DFT results

Hg2Mn3Se4Te (Imm2)
functional: r2SCAN
maximum site-projected spin moment: 4.495 Bohr magnetons

ordered TlGaS1.5Se0.5 (R3m)
functional: HSE06+D3(BJ)
computed E_g (direct): 0.867 eV
harmonic mean of the directional hole effective masses: 0.224 m₀

CuVO3 (Im-3), -3% equibiaxial strain in (001)
functional: SevenNet-l3i5 (machine-learned potential)
atomic volume: 9.7 Å³/atom

epsilon-Ag3Sn
functional: r2SCAN
N(E) within ~0.2 eV of E_F: 0.256 states/eV per atom

NaLiHgTe2 (I-4m2)
functional: AM05
remark: doubtful: the cell is unstable against strain in DFT
elastic stiffness coefficient c11: 52.34 GPa
elastic stiffness coefficient c12: 7.05 GPa
elastic stiffness coefficient c13: 12.11 GPa
elastic stiffness coefficient c33: 54.77 GPa
elastic stiffness coefficient c44: -7.68 GPa

Y2Pb (P4/nmm)
functional: LDA
remark: doubtful: the average over energy may be far from the value at the Fermi level itself, and can even change the other way
N(E) within ~0.2 eV of E_F: 0.684 states/eV per atom

BaRhSi (P2_13), -1% equibiaxial strain in (110)
functional: r2SCAN
N(E) within ~0.4 eV of E_F: 0.656 states/eV per atom
strain energy: 1.312 meV atom⁻¹
mean in-plane normal stress in the tension-positive convention: -0.824 GPa

In7AlP8 (Amm2)
functional: PBEsol
harmonic mean of the directional hole effective masses: 0.159 m₀
Voigt–Reuss–Hill shear modulus: 33.74 GPa
aggregate Young's modulus Y (VRH): 87.09 GPa
VRH Poisson's ratio: 0.291
H_V (empirical estimate): 5.095 GPa

ordered ZnHf0.5Zr0.5N2 (P2/m)
functional: PET-MAD-S 1.6 (machine-learned potential)
atomic volume: 11.1 Å³/atom

Ca2RuO4 (dicalcium ruthenate) (I4/mmm)
functional: r2SCAN
atomic volume: 12.5 Å³/atom
measured: Ca2RuO4 (Pbca): volume 12.69 Å³/atom (diffraction)

Ti6In2N (P-3m1)
functional: HSE06
computed band gap: 0.00 eV

NaZrPO5 (C2/c)
functional: PBEsol
ΔH_f: -2.80 eV per atom